We ran r2SCAN+D3(BJ) on silver tricyanomethanide (#46) and found that its computed minimum direct energy gap is 3.715 eV.
When BiAlMg2O6 (#146) (biaxially strained by +1.6% in the (0001) plane, cell otherwise fixed) is calculated with HSEsol, the computed minimum direct energy gap is 3.082 eV.
When Cu4Mg2SiGeS6Se2 (#8) (at a pressure of 15 GPa) is calculated with WC, the computed minimum direct energy gap is 1.075 eV.
When Pb2Zn3S5 (R3m) is calculated with M06-HF, the computed minimum direct energy gap is 6.431 eV.
We ran rVV10 on C52H46O4 (#2) (at a pressure of 2 GPa) and found that its computed minimum direct energy gap is 1.825 eV.
When Ga2Tl2S3Se (#160) is calculated with N12-SX, the computed minimum direct energy gap is 0.883 eV.
When Rb3NbSeTe3 (R3m) is calculated with rSCAN, the computed minimum direct energy gap is 1.452 eV.
We ran HSE on platinum diselenide (#14) and found that its computed minimum direct energy gap is 1.996 eV.
When CaScAgTe3 (Cmcm) is calculated with TASK, the computed minimum direct energy gap is 1.052 eV.
When Ga3InAs3Sb (#156) (at the lattice parameters of InGa3P3Sb) is calculated with HSE, the computed minimum direct energy gap is 0.453 eV.
We ran evGW0@r2SCAN on KAuSe2 (P4/mbm) and found that its computed minimum direct energy gap is 2.470 eV.
When Na3AsS4 (Pmn21) is calculated with r²SCAN, the computed minimum direct energy gap is 2.734 eV.
When C2H6N4Se2 (#14) is calculated with r²SCAN, the computed minimum direct energy gap is 1.513 eV.
When AlGa4BN6 (#156) is calculated with HSE, the computed minimum direct energy gap is 3.679 eV and the directional harmonic mean hole mass ⟨1/m_h*⟩⁻¹ is 0.602 mₑ.
When In2Pb3O6 (#139) is calculated with r²SCAN, the computed minimum direct energy gap is 1.620 eV.
We ran GW (G0W0 from r2SCAN) on C8H4N2 (#14) (at a pressure of 3 GPa) and found that its computed minimum direct energy gap is 5.103 eV.
We ran LDA on VNbHf2O8F2 (#8) and found that its computed minimum direct energy gap is 3.064 eV.
When MgRb2IBr3 (#71) (at a pressure of 1.5 GPa) is calculated with evGW0@PBEsol, the computed minimum direct energy gap is 6.271 eV.
We ran GGA-PBEsol on Cu2CdSiS2Te2 (C2) and found that its computed minimum direct energy gap is 0.606 eV.
We ran r²SCAN on Cs2AuH5 (I4mm) (-3% biaxial strain in the (001) plane, other dimensions held) and found that its computed minimum direct energy gap is 1.526 eV.
When BiTe2Br4 (#2) is calculated with r2SCAN+D3(BJ), the computed minimum direct energy gap is 1.145 eV.
When PbGeAs2 (#122) is calculated with HSE, the computed minimum direct energy gap is 0.270 eV and the optical transition energy (median) is 2.180 eV.
When Sn4Cd4Se7Te (#25) is calculated with HSE, the computed minimum direct energy gap is 0.390 eV.
When BAl4As4Sb (#119) is calculated with Hartree-Fock, the computed minimum direct energy gap is 6.415 eV.
When Sr3BaSeTe3 (#38) (-1% (010) biaxial strain) is calculated with GGA-PBEsol, the computed minimum direct energy gap is 1.485 eV.
We ran DD-r2SCANH on NaHg2GaS4 (I-42m) (+0.75% biaxial strain in the (001) plane) and found that its computed minimum direct energy gap is 1.838 eV.
We ran HISS on GaIn3P2Sb2 (Amm2) and found that its computed minimum direct energy gap is 0.638 eV and its directional harmonic mean hole mass ⟨1/m_h*⟩⁻¹ is 0.131 mₑ.
We ran r²SCAN on SnMg2SiN4 (#82) (ε_[001] = +1%, uniaxial) and found that its computed minimum direct energy gap is 2.927 eV.
When Al3In2N5 (#12) (+1% (001) biaxial strain) is calculated with TM, the computed minimum direct energy gap is 2.394 eV.
Experiment gives Sc2O3 (Ia-3) a band gap of 6.3 eV. We ran HSEsol on scandium oxide (#167) and found that its computed minimum direct energy gap is 6.149 eV.
When ruthenium tetroxide (#15) (+1% (001) biaxial strain) is calculated with r2SCAN+D3(BJ), the computed minimum direct energy gap is 2.659 eV.
We ran GW (G0W0 from PBE) on B2PAs (#156) (+2.4% (0001) biaxial strain) and found that its computed minimum direct energy gap is 2.744 eV.